Calculated properties

DFT-PBE run on ordered Ga₀.₂₅Sc₀.₇₅N (space group P4/mmm, #123) finished: volume = 11.2 Å^3/atom
DFT-PBE run on Ge2C (space group Fd-3m) finished: compression modulus = 60 GPa
SevenNet-l3i5 (machine-learned potential) run on RbBe2BO3F2 (space group R32) finished: formation energy from the elements = -2.87 eV atom⁻¹
WC run on CoBaSO (space group Cmcm, #63), +2% biaxial strain in the (100) plane finished: density of electronic states g(E) within roughly 0.2 eV on either side of the Fermi level = 0.563 states/eV per atom, spin polarisation of the electronic states near the Fermi level = -89.39 %, largest on-site spin moment = 2.384 μ_B [observed: unstrained CoBaSO (orthorhombic, BaZnSO type, Cmcm): ordered moment = 3.017 μB (single crystal, for Co, 100 K, neutron Laue diffraction refinement)]
DFT-PBE run on ordered Cd₀.₅Zn₀.₅O (space group P3m1, #156), +1% biaxial strain in the (0001) plane finished: elastic strain energy = 1.144 meV/atom, average in-plane stress (σ_xx + σ_yy)/2 (tensile > 0) = 1.353 GPa
MACE-MPA-0 (machine-learned potential) run on AlCoAgTi (space group P4mm, #99) finished: volume = 14.6 Å^3/atom
PBE0 run on wurtzite GaAs (space group P63mc), at 0.5 GPa finished: calculated VBM–CBM gap = 1.50 eV [observed: GaAs (cubic, F-43m) at ambient pressure: band gap = 1.4 eV (298 K)]
DFT-PBE run on AlNbB₄ (space group Pmmm, #47), +2.4% biaxial strain in the (100) plane, other dimensions held finished: average nearest-neighbor distance ⟨d_NN⟩ = 1.993 Å, shortest bond length from B to its first coordination sphere = 1.759 Å, maximum first-shell B–neighbour separation r_max = 1.838 Å
DFT-PBE run on NiMn₃P₂ (space group Pmc2₁, #26) finished: lattice parameter along the a axis = 3.471 Å, b-axis length = 6.807 Å, lattice constant c = 5.868 Å
GFN1-xTB (tight binding) run on GeSi13 (space group R3) (remark: without LO-TO splitting) finished: highest-frequency Γ mode without LO–TO splitting = 442 1/cm
DFT (LDA) run on Sr2SbCl (space group P3m1), on the lattice of Ca2SbCl finished: calculated VBM–CBM gap = 0.99 eV
rSCAN run on AlGa₃In₂N₆ (space group P3m1, #156) finished: calculated VBM–CBM gap = 1.37 eV
DFT-PBE run on yttrium niobate (YNbO₄) (space group P4̄m2, #115) (remark: doubtful) finished: electron effective mass = 0.65 m0
DFT-r2SCAN run on cadmium zirconate (CdZrO₃) (space group R3c, #161) finished: Debye temperature (elastic) = 473.3 K
DFT-PBEsol run on Mg14CuCoO16 (space group P4/mmm), -1.5% biaxial strain in the (001) plane finished: calculated VBM–CBM gap = 0.00 eV
GFN1-xTB (tight binding) run on indium(III) nitride (InN), +2.25% shear strain between [11-20] and [0001] finished: elastic strain energy = 0.631 meV/atom, shear stress σ_s = 0.518 GPa
DFT-PBEsol run on ordered YSc₀.₅In₀.₅N₂ (space group Cm, #8) finished: harmonic mean of the directional hole effective masses = 0.567 m0, Hill shear modulus = 103.8 GPa, VRH Young's modulus = 260.0 GPa, VRH Poisson's ratio = 0.252, longitudinal wave velocity of the polycrystalline aggregate = 7.095 km s⁻¹
PET-OMat-S (machine-learned potential) run on Au3In4Sn2 (space group P-3m1), +1.5% uniaxial strain along [0001] finished: volume = 25.4 Å^3/atom
DFT-PBEsol run on BiSnNi₂ (space group P6̄m2, #187) finished: density of electronic states g(E) within roughly 0.4 eV on either side of the Fermi level = 0.549 states/eV per atom
DFT-PBEsol run on FeMg3S8 (space group R-3), -1.5% biaxial strain in the (11-20) plane finished: out-of-plane strain ε_⊥ for the (112̄0) orientation = 1.116 %
MACE-MPA-0 (machine-learned potential) run on Al₂Ga₂N₃Sb (space group Pm, #6) finished: compression modulus = 67 GPa
MACE-MPA-0 (machine-learned potential) run on AuAgBa₂As₂ (space group P6̄m2, #187) finished: lowest ω_opt(Γ) (< 0 if imaginary) = 54.90 1/cm
DFT-HSE06 run on ScTeCl, two-dimensional crystal finished: EA = 4.54 eV
DFT-PBE run on ordered In₀.₅Ga₀.₅P₀.₇₅Sb₀.₂₅ (space group Pm, #6) finished: density of electronic states g(E) within roughly 0.2 eV on either side of the Fermi level = 0.010 states/eV per atom
optB86b-vdW run on LuMn6Sn4Ge2 (space group P6/mmm) (remark: doubtful: it includes the strain energy of another functional's geometry) finished: formation energy from the elements = -0.23 eV atom⁻¹
PET-MAD-S 1.6 (machine-learned potential) run on ordered Mg₀.₄Cd₀.₄Hg₀.₂Se (space group R3m, #160) finished: volume = 28.0 Å^3/atom
SevenNet-l3i5 (machine-learned potential) run on NbZr₂SiO₈ (space group Cmmm, #65) finished: Hill shear modulus = 94.51 GPa, VRH Young's modulus = 246.7 GPa, VRH Poisson's ratio = 0.305, longitudinal wave velocity of the polycrystalline aggregate = 8.095 km s⁻¹, aggregate shear-wave velocity V_S = 4.287 km s⁻¹, Debye temperature (elastic) = 630.0 K
DFT-PBEsol run on ReIrLi₂O₆ (space group R3, #146), +2% biaxial strain in the (0001) plane finished: elastic strain energy = 4.318 meV/atom, average in-plane stress (σ_xx + σ_yy)/2 (tensile > 0) = 3.750 GPa
PET-OMat-S (machine-learned potential) run on Hf₂TiCN₂ (space group P3̄m1, #164) finished: lowest ω_opt(Γ) (< 0 if imaginary) = 112.7 1/cm
DFT-PBE run on beta-tin(II) selenide (space group Cmcm, #63) (remark: doubtful: it includes the strain energy of another functional's geometry) finished: E − E(Pnma) = 8.78 meV/atom
DFT-PBE run on ordered Sn₀.₅Ge₀.₅Sb₂Te₄, two-dimensional crystal, +2% uniaxial strain along a shortest lattice vector, other dimensions held finished: electron effective mass = 0.11 m0
DFT-PBE run on ordered Mg₀.₂₅Cd₀.₂₅Zn₀.₅O (space group P3m1, #156) finished: harmonic mean of the directional hole effective masses = 0.533 m0, Hill shear modulus = 32.61 GPa, VRH Young's modulus = 89.18 GPa, elastic stiffness c11 = 156.0 GPa, elastic stiffness c12 = 87.60 GPa